Computed values

Within BLYP, WMoMgBaO₈ (space group I4̄) is found to have a calculated direct band gap of 3.132 eV.
TiN (titanium nitride) (+1% [001] uniaxial strain) was studied in GFN1-xTB (tight binding), where its atomic volume equals 9.2 Å^3/atom. Measurements on unstrained TiN (Fm-3m) find a volume of 9.49 Å³/atom (diffraction).
Cd3SSeTe (space group I4mm) was studied in PET-OMat-S (machine-learned potential), where its wavenumber of the lowest-lying optical phonon at the Brillouin zone centre (negative if imaginary) equals -43.04 cm-1.
Within rSCAN, AgW₃ (space group R3̄m) is found to have an atomic volume of 15.9 Å^3/atom.
Within SevenNet-l3i5 (machine-learned potential), Nb₂ZrPb₃O₉ (space group P4/mmm) is found to have a heat of formation of -2.07 eV per atom.
Within PBE, Al₃PAs₂ (space group P3m1) (-3% [112̄0] uniaxial strain) is found to have an elastic strain energy of 7.466 meV/atom and a uniaxial normal stress (compression negative) of -3.539 GPa.
CuInPCl (space group P2/m) (at 3 GPa) was studied in PBEsol, where its atomic volume equals 18.3 Å^3/atom.
SnGeSi2O8 (space group Imm2) (+1.5% uniaxial strain along [010]) was studied in AM05, where its electron effective mass m* equals 0.30 m0.
Within r2SCAN, KFeSSe (space group Cc) (remark: not the ground state) is found to have a net magnetic moment μ of 0.75 μ_B/atom.
β-Zr₂N₂S ([11̄00]–[112̄0] shear strain: +0.75%) was studied in r2SCAN, where its mh* (harmonic average over directions) equals 0.480 m0, its elastic strain energy equals 0.168 meV/atom and its shear stress σs equals 0.494 GPa.
Within r2SCAN, Cr₂Hf₄K₂O₁₃ (space group C2/m) is found to have a net magnetic moment μ of 0.19 μ_B/atom.
LaNi2P2 (space group I4/mmm) was studied in PBEsol, where its ρλ along the c-axis equals 12.50 10⁻¹⁶ Ω m².
Within PET-OMAD-S (machine-learned potential), alpha-zirconium (space group P6₃/mmc) (under 4 GPa) is found to have an atomic volume of 21.5 Å^3/atom. In the lab, Zr (P63/mmc) at ambient pressure shows a volume of 23.28 Å³/atom (diffraction).
Within PBE, SbGaAs₂ (space group P4̄m2) (remark: without LO-TO splitting) is found to have an ω_max(Γ) of 203 cm-1.
Within rev-vdW-DF2, ZnSnO3 (space group R3c) (-2.4% biaxial strain in the (0001) plane) is found to have an electron effective mass m* of 0.17 m0.
Within PBEsol, HfO₂ (hafnium oxide) (space group P4₂/nmc) (under 12 GPa) is found to have an atomic volume of 10.2 Å^3/atom. When HfO2 (P21/c) at ambient pressure is measured, the volume is 11.53 Å³/atom (diffraction).
Within LDA, ZnSnS₂ (space group P4mm) (remark: doubtful) is found to have a mean density of states in a window of roughly ±0.2 eV centred on EF of 0.195 states/eV per atom.
Within PET-OMAD-S (machine-learned potential), nitratine (NaNO3) (space group R-3c) is found to have an atomic volume of 12.5 Å^3/atom. In experiments on NaNO3 (R-3c), the volume is 12.28 Å³/atom (diffraction).
Within PBE, a free-standing 2D crystal of Al₂NCl (in-plane strain: +3%, biaxial) is found to have an elastic strain energy of 11.04 meV/atom and an avg. in-plane σ2D (tension > 0) of 1.590 N/m.
Within PW91, Sr₃CdF₈ (space group C2/m) is found to have an electron effective mass m* of 0.66 m0.
Within GFN1-xTB (tight binding), InGaAl2P4 (space group P-42m) (-1.2% uniaxial strain along [001]) is found to have an atomic volume of 22.6 Å^3/atom.
ordered Ta₀.₅Nb₀.₅P (space group Pmm2) (-0.5% [100] uniaxial strain) was studied in PBEsol, where its cell parameter a equals 3.269 Å, its b-axis lattice constant equals 3.323 Å, its length of lattice vector c equals 5.699 Å, its density ρ equals 9.009 g/cc, its nearest-neighbor distance averaged over all atoms equals 2.518 Å and its shortest bond length from P to its first coordination sphere equals 2.517 Å.
Within MACE-MPA-0 (machine-learned potential), LiZn7 (space group P-6m2) is found to have an atomic volume of 14.7 Å^3/atom.
Within PBEsol, CoNbSi (space group P6̄2m) is found to have a heat of formation of -0.71 eV per atom.